r²SCAN predicts that orthorhombic Mg$_{5}$TaIr$_{6}$ [Immm, #71] has a cell volume per atom of 14.9 A^3/atom.
r2SCAN+rVV10 gives C16H18AuCl2NO2 [P-1] a cell volume per atom of 10.1 A^3/atom.
r2SCAN+U predicts that orthorhombic VP$_{3}$O$_{9}$ [P2$_{1}$2$_{1}$2$_{1}$, #19] has a cell volume per atom of 12.3 A^3/atom. As measured, VP3O9 (Cc) has a volume of 12.14 Å³/atom (diffraction).
r²SCAN gives cubic Rh$_{2}$Sb [Fm-3m, #225] a cell volume per atom of 17.9 A^3/atom. Measurements on Rh2Sb (Pnma) find a volume of 15.89 Å³/atom (diffraction).
r2SCAN+U gives tetragonal K$_{2}$CoSnO$_{4}$ [I-4, #82] a cell volume per atom of 16.4 A^3/atom.
r²SCAN predicts that Ru2Pt [P-3m1] has a cell volume per atom of 14.2 A^3/atom.
r2SCAN+rVV10 gives monoclinic Na$_{3}$LuI$_{6}$ [C2, #5] a cell volume per atom of 36.9 A^3/atom.
r2SCAN+rVV10 predicts that triclinic Li$_{2}$PbPaCl$_{8}$ [P-1, #2] has a cell volume per atom of 27.4 A^3/atom.
r²SCAN predicts that tetragonal Y$_{2}$Pt$_{3}$GaSn$_{4}$ [P-4m2, #115] has a cell volume per atom of 21.7 A^3/atom.
r²SCAN predicts that hexagonal Ta$_{4}$AlB$_{10}$ [P6/mmm, #191] has a cell volume per atom of 9.0 A^3/atom.
r2SCAN+U predicts that rhombohedral NiGaF$_{6}$ [R-3, #148] has a cell volume per atom of 11.4 A^3/atom.
r2SCAN+U+rVV10 gives monoclinic Cs$_{2}$MoCl$_{4}$F$_{2}$ [C2/m, #12] a cell volume per atom of 28.0 A^3/atom.
r²SCAN predicts that cubic La$_{6}$Si$_{2}$ON [Fm-3m, #225] has a cell volume per atom of 24.8 A^3/atom.
r²SCAN predicts that hexagonal YRh$_{6}$As$_{4}$ [P-6m2, #187] has a cell volume per atom of 15.5 A^3/atom.
r²SCAN gives orthorhombic Hf$_{6}$CuZn$_{5}$ [Immm, #71] a cell volume per atom of 17.5 A^3/atom.
r²SCAN gives CeThPu2N4 [P2/m] a cell volume per atom of 16.1 A^3/atom.
r2SCAN+U predicts that orthorhombic KV$_{4}$O$_{10}$ [Cmcm, #63] has a cell volume per atom of 13.3 A^3/atom. Experimentally, it has a volume of 13.26 Å³/atom (diffraction).
r²SCAN predicts that Sr3PdSi2 [P21/c] has a cell volume per atom of 28.8 A^3/atom.
r2SCAN+rVV10 predicts that monoclinic C$_{8}$H$_{12}$Ag$_{2}$N$_{4}$O$_{6}$S [C2/c, #15] has a cell volume per atom of 9.7 A^3/atom.
r²SCAN gives monoclinic Sr$_{2}$PuO$_{5}$ [C2/c, #15] a cell volume per atom of 16.0 A^3/atom.
r²SCAN gives cubic Ra$_{2}$MgPtO$_{6}$ [Fm-3m, #225] a cell volume per atom of 13.8 A^3/atom.
r²SCAN gives cubic MoFeSb [F-43m, #216] a cell volume per atom of 16.7 A^3/atom.
r²SCAN predicts that AgAuZn5 [Imma] has a cell volume per atom of 16.0 A^3/atom.
r²SCAN predicts that tetragonal La$_{2}$CuAuAl$_{6}$ [P4mm, #99] has a cell volume per atom of 20.2 A^3/atom.